Calculated properties

Calculations on the (10-11) surface plane of alpha-Ga2O3 (No. 167) (8.3 Å slab) with HSE06@PBE yield an electron affinity χ of 5.1 eV. Measurements on Ga2O3 (C2/m) find an electron affinity of 4 eV. With PBE+D3(BJ), we obtain for GaSbTe3 (No. 160) a D(E) averaged from about 0.2 eV below to about 0.2 eV above EF of 0.328 states/eV per atom. With PBE+D3(BJ), we obtain for GaIn3Se3S (No. 156) a calculated bandgap of 0.4 eV. Calculations on the (110) surface of Fe2CoNi (P4/mmm) (4.0 Å film) with BLYP (remark: doubtful: the cells may differ in a second way, such as a distortion that only some of them made, so their differences needn't come from the stated change) yield a vacuum work function of 4.3 eV. With r2SCAN meta-GGA, we obtain for V_Mo⁰ in a sheet of W2MoS6 (36 atoms per supercell, pure elements as reference) a defect formation energy of 7.0 eV. With HSE06 hybrid DFT, we obtain for vanadium at the zirconium position in TiZrO4 (No. 13) (1 of 6 replaced) a calculated E_gap (HOMO-LUMO) of 3.160 eV, a total spin moment ms of the cell of 1 μB and a largest on-site spin moment of 0.731 μB. With DFT (PBEsol), we obtain for Mg3Li (No. 225) a ρ of 1.560 g/cm³, a lattice constant a of 6.980 Å and a mean bond length at the Mg site for 8-fold coordination of 3.023 Å. Calculations on Ni2Ga3 (P-3m1) with PET-OMat-S (machine-learned potential) yield a V/N of 14 Å³/atom. In the lab, it shows a volume of 13.89 Å³/atom (diffraction). Calculations on Si3C5 (No. 215) with PBE0 yield a calculated bandgap of 3.1 eV. With DFT (PBEsol), we obtain for VZrTe8 (No. 89) a V/N of 28 Å³/atom. With r2SCAN meta-GGA, we obtain for a 2D slab of ZrSSe (No. 8) (layer count 2) a calculated bandgap of 1.0 eV. Experiment gives bulk ZrSSe (alloy, P-3m1) a band gap of 1.32 eV (optical absorption). Calculations on a neutral K-on-Rb antisite in RbKTiCl6 (F-43m, cubic) (36 atoms per supercell, pure elements as reference) with SevenNet-l3i5 (machine-learned potential) yield a defect formation energy of 0.1 eV. With rev-vdW-DF2, we obtain for the (10-10) surface of LiAuSn2 (P-3m1) (15.0 Å film) (remark: doubtful: it includes the strain energy of another functional's geometry) a specific surface energy of 0.8 J/m2. Calculations on the (11-20) surface of SnGeSTe (R3m) (8.3 Å film) with DFT (PBE) yield a calculated bandgap of 0.7 eV. Calculations on Mo_W⁰ in MoWS2Te2 (No. 156) (24 atoms per supercell, pure elements as reference) with optB88-vdW (remark: doubtful: it includes the strain energy of another functional's geometry) yield a defect formation energy of -0.5 eV. With DFT (PBEsol), we obtain for Mn_Zn in ZnCd2MgS4 (No. 156) (1 of 4 replaced) a calculated widest gap in the density of states around EF of 1.227 eV and a calculated E_gap (HOMO-LUMO) of 1.227 eV. Calculations on the (10-10) surface plane of MoCrN2 (No. 194) (7.2 Å slab) with DFT (PBE) (remark: doubtful) yield a D(E) averaged from about 0.2 eV below to about 0.2 eV above EF of 0.837 states/eV per atom. With DFT-LDA, we obtain for a 2D slab of BiSnSbS4 (No. 160) (1-layer) (remark: doubtful) an ionisation energy of 6.0 eV. Calculations on Hg2ZnTe3 (Imm2) with DFT (PBE) yield a V/N of 34 Å³/atom. Calculations on the (11-20) surface plane of Ca2N (No. 166) (5.3 Å slab) with DFT (PBE) yield a D(E) averaged from about 0.2 eV below to about 0.2 eV above EF of 0.613 states/eV per atom. With PBE+D3(BJ), we obtain for Sn3SiGe4 (No. 215) a D(E) averaged from about 0.4 eV below to about 0.4 eV above EF of 0.044 states/eV per atom. Calculations on Sr3BaSi8 (No. 155) with PET-MAD-S 1.6 (machine-learned potential) yield a polycrystalline transverse sound velocity of 2.811 km s⁻¹ and a θD from the mean sound velocity of 324.6 K. Calculations on Al3InSc4N8 (No. 12) with DFT (PBE) yield a lattice constant a of 13.68 Å, a length of lattice vector b of 3.078 Å and a unit-cell edge length c of 10.30 Å. Calculations on a 2D slab of BiSbSe2Te (No. 10) (layer count 2) with PBE+D3(BJ) yield an ionisation energy of 5.3 eV.